formula & space group & system & theory & remark & result & expt. \\
\hline
CaF2 & Fm-3m & +1% uniaxial strain along [001] & PET-MAD-S 1.6 (machine-learned potential) & - & mean phonon thermal conductivity κ$_{ph}$ at a temperature of 300 K 8.356 W/m·K; κ$_L$ (⊥ c, 300 K) 8.137 W/m·K; phonon thermal conductivity along the c-axis at 300 K 8.794 W/m·K; average lattice thermal conductivity of the isotopically pure crystal at 300 K 8.392 W/m·K & unstrained CaF2 (Fm-3m): thermal conductivity 10 W/(m K) (300 K), thermal conductivity 10 W/(m K) (295 K); unstrained CaF2 (cubic, Fm-3m): thermal conductivity 10 W/(m K) \\
cristobalite-type BAsO4 & I-4 & at 5 GPa & PET-OMat-S (machine-learned potential) & - & mean phonon thermal conductivity κ$_{ph}$ at a temperature of 300 K 43.26 W/m·K; κ$_L$ (⊥ c, 300 K) 43.59 W/m·K; phonon thermal conductivity along the c-axis at 300 K 42.59 W/m·K; average lattice thermal conductivity of the isotopically pure crystal at 300 K 43.42 W/m·K & - \\
gallium phosphide (GaP) & - & under an applied pressure of 1 GPa & PET-MAD-S 1.6 (machine-learned potential) & - & mean phonon thermal conductivity κ$_{ph}$ at a temperature of 300 K 105.2 W/m·K; average lattice thermal conductivity of the isotopically pure crystal at 300 K 116.4 W/m·K & GaP (zincblende, F-43m) at ambient pressure: thermal conductivity 110 W/(m K) (298 K) \\
zinc-blende beryllium telluride & - & under an applied pressure of 0.5 GPa & GGA-PBEsol & - & mean phonon thermal conductivity κ$_{ph}$ at a temperature of 300 K 88.81 W/m·K; average lattice thermal conductivity of the isotopically pure crystal at 300 K 182.4 W/m·K & - \\
MgHgSe2 & P-4m2 & - & PET-MAD-S 1.6 (machine-learned potential) & - & mean phonon thermal conductivity κ$_{ph}$ at a temperature of 300 K 1.553 W/m·K; κ$_L$ (⊥ c, 300 K) 1.785 W/m·K; phonon thermal conductivity along the c-axis at 300 K 1.089 W/m·K; average lattice thermal conductivity of the isotopically pure crystal at 300 K 1.575 W/m·K & - \\
tetragonal titanium orthosilicate (TiSiO$_4$) & I$\bar{4}$m2 & uniaxial [110] strain of -1.2% & PET-OMat-S (machine-learned potential) & - & mean phonon thermal conductivity κ$_{ph}$ at a temperature of 300 K 17.93 W/m·K; κ$_L$ (⊥ c, 300 K) 17.93 W/m·K; phonon thermal conductivity along the c-axis at 300 K 17.93 W/m·K; average lattice thermal conductivity of the isotopically pure crystal at 300 K 18.03 W/m·K & - \\
NaLi5S3 & Imm2 & - & GGA-PBEsol & doubtful & mean phonon thermal conductivity κ$_{ph}$ at a temperature of 300 K 2.670 W/m·K; average lattice thermal conductivity of the isotopically pure crystal at 300 K 2.681 W/m·K & - \\
O3-NaRhO$_2$ & R$\bar{3}$m & biaxially strained by -1.5% in the (0001) plane & PET-OMat-S (machine-learned potential) & - & mean phonon thermal conductivity κ$_{ph}$ at a temperature of 300 K 32.65 W/m·K; κ$_L$ (⊥ c, 300 K) 45.28 W/m·K; phonon thermal conductivity along the c-axis at 300 K 7.381 W/m·K; average lattice thermal conductivity of the isotopically pure crystal at 300 K 32.69 W/m·K & - \\
zinc-blende ZnS & F$\bar{4}$3m & biaxially strained by +1% in the (001) plane & PET-OMAD-S (machine-learned potential) & - & mean phonon thermal conductivity κ$_{ph}$ at a temperature of 300 K 43.28 W/m·K; κ$_L$ (⊥ c, 300 K) 42.61 W/m·K; phonon thermal conductivity along the c-axis at 300 K 44.61 W/m·K; average lattice thermal conductivity of the isotopically pure crystal at 300 K 49.60 W/m·K & ZnS (cubic, F-43m): thermal conductivity 27 W/(m K) (single crystal, undoped); unstrained ZnS (cubic, F-43m): thermal conductivity 0.27 W/(cm K) (300 K) \\
cubic SrF2 & Fm-3m & - & GGA-PBEsol & doubtful & mean phonon thermal conductivity κ$_{ph}$ at a temperature of 300 K 8.672 W/m·K; average lattice thermal conductivity of the isotopically pure crystal at 300 K 8.685 W/m·K & thermal conductivity 0.1 W/(cm K) \\
CdCl2-type cadmium bromide & - & biaxially strained by -1.2% in the (0001) plane & PET-OMat-S+D3(BJ) (machine-learned potential) & - & mean phonon thermal conductivity κ$_{ph}$ at a temperature of 300 K 1.947 W/m·K; κ$_L$ (⊥ c, 300 K) 2.554 W/m·K; phonon thermal conductivity along the c-axis at 300 K 0.734 W/m·K; average lattice thermal conductivity of the isotopically pure crystal at 300 K 1.954 W/m·K & - \\
tetragonal Sc$_2$InN$_3$ & I4/mmm & biaxially strained by +0.75% in the (001) plane & PET-OMat-S (machine-learned potential) & - & mean phonon thermal conductivity κ$_{ph}$ at a temperature of 300 K 12.18 W/m·K; κ$_L$ (⊥ c, 300 K) 13.39 W/m·K; average lattice thermal conductivity of the isotopically pure crystal at 300 K 12.19 W/m·K & - \\
α-boron & - & biaxially strained by -1% in the (0001) plane & PET-OMat-S (machine-learned potential) & - & mean phonon thermal conductivity κ$_{ph}$ at a temperature of 300 K 132.1 W/m·K; κ$_L$ (⊥ c, 300 K) 113.0 W/m·K; phonon thermal conductivity along the c-axis at 300 K 170.4 W/m·K; average lattice thermal conductivity of the isotopically pure crystal at 300 K 158.8 W/m·K & unstrained B (phase not stated): thermal conductivity 27.6 W/(m K) (300 K), thermal conductivity 27.7 W/(m K) (300 K); unstrained B (rhombohedral, R-3m): thermal conductivity 27 W/(m K) (298 K) \\
Cd2STe & P-4m2 & - & PET-MAD-S 1.6 (machine-learned potential) & - & mean phonon thermal conductivity κ$_{ph}$ at a temperature of 300 K 5.157 W/m·K; κ$_L$ (⊥ c, 300 K) 5.425 W/m·K; phonon thermal conductivity along the c-axis at 300 K 4.620 W/m·K; average lattice thermal conductivity of the isotopically pure crystal at 300 K 5.254 W/m·K & - \\
K3OI & Pm-3m & at 2 GPa & PET-OMAD-S (machine-learned potential) & - & mean phonon thermal conductivity κ$_{ph}$ at a temperature of 300 K 0.884 W/m·K; average lattice thermal conductivity of the isotopically pure crystal at 300 K 0.887 W/m·K & - \\
B20 iron monosilicide & - & - & PET-OMAD-S (machine-learned potential) & - & mean phonon thermal conductivity κ$_{ph}$ at a temperature of 300 K 15.44 W/m·K; average lattice thermal conductivity of the isotopically pure crystal at 300 K 15.64 W/m·K & thermal conductivity 10.1 W/(m K) (293 K) \\
tetragonal GaAlP$_2$ & P$\bar{4}$m2 & - & PET-OMAD-S (machine-learned potential) & - & mean phonon thermal conductivity κ$_{ph}$ at a temperature of 300 K 35.22 W/m·K; κ$_L$ (⊥ c, 300 K) 39.39 W/m·K; phonon thermal conductivity along the c-axis at 300 K 26.88 W/m·K; average lattice thermal conductivity of the isotopically pure crystal at 300 K 36.06 W/m·K & - \\
CuAu-ordered InGaP$_2$ & - & - & PET-OMAD-S (machine-learned potential) & - & mean phonon thermal conductivity κ$_{ph}$ at a temperature of 300 K 47.18 W/m·K; κ$_L$ (⊥ c, 300 K) 49.94 W/m·K; phonon thermal conductivity along the c-axis at 300 K 41.66 W/m·K; average lattice thermal conductivity of the isotopically pure crystal at 300 K 48.63 W/m·K & - \\
zinc aluminate spinel & - & - & PET-OMat-S (machine-learned potential) & - & mean phonon thermal conductivity κ$_{ph}$ at a temperature of 300 K 22.84 W/m·K; average lattice thermal conductivity of the isotopically pure crystal at 300 K 23.49 W/m·K & thermal conductivity 27.3 W/(m K) (ceramic, 97.0% dense, xenon flash) \\
cubic B$_4$As$_3$N & P$\bar{4}$3m & - & PET-MAD-S 1.6 (machine-learned potential) & - & mean phonon thermal conductivity κ$_{ph}$ at a temperature of 300 K 72.49 W/m·K; average lattice thermal conductivity of the isotopically pure crystal at 300 K 73.86 W/m·K & - \\
trigonal InAl$_2$Sb$_3$ & P3m1 & - & PET-OMat-S (machine-learned potential) & - & mean phonon thermal conductivity κ$_{ph}$ at a temperature of 300 K 12.01 W/m·K; κ$_L$ (⊥ c, 300 K) 13.46 W/m·K; phonon thermal conductivity along the c-axis at 300 K 9.091 W/m·K; average lattice thermal conductivity of the isotopically pure crystal at 300 K 12.14 W/m·K & - \\
alpha-quartz silica & - & under an applied pressure of 8 GPa & PET-OMAD-S (machine-learned potential) & - & mean phonon thermal conductivity κ$_{ph}$ at a temperature of 300 K 12.52 W/m·K; κ$_L$ (⊥ c, 300 K) 8.651 W/m·K; phonon thermal conductivity along the c-axis at 300 K 20.25 W/m·K; average lattice thermal conductivity of the isotopically pure crystal at 300 K 12.56 W/m·K & SiO2 (quartz, P3121) at ambient pressure: thermal conductivity 7.6 W/(m K) (293 K), thermal conductivity 0.0621 W/(cm K) (single crystal, in the basal plane, 300 K, recommended values, high purity), thermal conductivity 9.2 W/(m K) (single crystal, along c, 298 K) \\
diamond (carbon) & - & - & PET-OMAD-S (machine-learned potential) & - & mean phonon thermal conductivity κ$_{ph}$ at a temperature of 300 K 2040 W/m·K; average lattice thermal conductivity of the isotopically pure crystal at 300 K 2736 W/m·K & thermal conductivity 2400 W/(m K) (single crystal, 295 K) \\
hexagonal lithium peroxide & P6$_3$/mmc & under an applied pressure of 6 GPa & PET-MAD-S 1.6+D3(BJ) (machine-learned potential) & - & mean phonon thermal conductivity κ$_{ph}$ at a temperature of 300 K 14.33 W/m·K; κ$_L$ (⊥ c, 300 K) 16.19 W/m·K; phonon thermal conductivity along the c-axis at 300 K 10.60 W/m·K; average lattice thermal conductivity of the isotopically pure crystal at 300 K 14.59 W/m·K & - \\